DFT results

GGA-PBEsol gives Hf3Zr2C4N (R3m) a volume of 12.3 Å³/atom.
r2SCAN+rVV10 predicts that PdWV<sub>6</sub> (Pmmm, orthorhombic) has a volume of 13.6 Å³/atom.
GGA-PBEsol gives Ni<sub>2</sub>Pt<sub>2</sub>Fe<sub>3</sub>Mn<sub>3</sub> (P4mm, tetragonal) (pressure: 6 GPa) a volume of 11.9 Å³/atom.
As measured, unstrained IrTi (P4/mmm) has a volume of 15.21 Å³/atom (diffraction). GGA-PBEsol predicts that IrTi (P4/mmm, tetragonal) (-2.4% [001] uniaxial strain) has a volume of 14.5 Å³/atom.
r2SCAN meta-GGA gives BaMo2O5 (C2/m) a volume of 12.7 Å³/atom.
SevenNet-l3i5 (machine-learned potential) gives Mn2SeTe (Pmmn) (remark: not the ground state) a volume of 22.0 Å³/atom.
PET-OMat-S (machine-learned potential) predicts that cubic quadruple perovskite Mn<sub>7</sub>LaO<sub>12</sub> (pressure: 6 GPa) has a volume of 10.5 Å³/atom.
GGA-PBEsol predicts that AuIn<sub>3</sub>Sr<sub>4</sub>N<sub>4</sub> (I4mm, tetragonal) (+1.5% (001) biaxial strain) has a volume of 20.0 Å³/atom.
GGA-PBEsol gives iron palladium (Pmma, orthorhombic) a volume of 13.2 Å³/atom.
r2SCAN meta-GGA gives BiBa<sub>2</sub>KO<sub>5</sub> (Immm, orthorhombic) (-0.5% (010) biaxial strain) a volume of 18.7 Å³/atom.
When TaSe2 (P63/mmc) is measured, the volume is 21.58 Å³/atom (diffraction). r2SCAN+D3(BJ) predicts that 2H-tantalum diselenide has a volume of 22.3 Å³/atom.
PET-OMat-S (machine-learned potential) gives Mg2PdAu3Zn10 (Cm) a volume of 16.5 Å³/atom.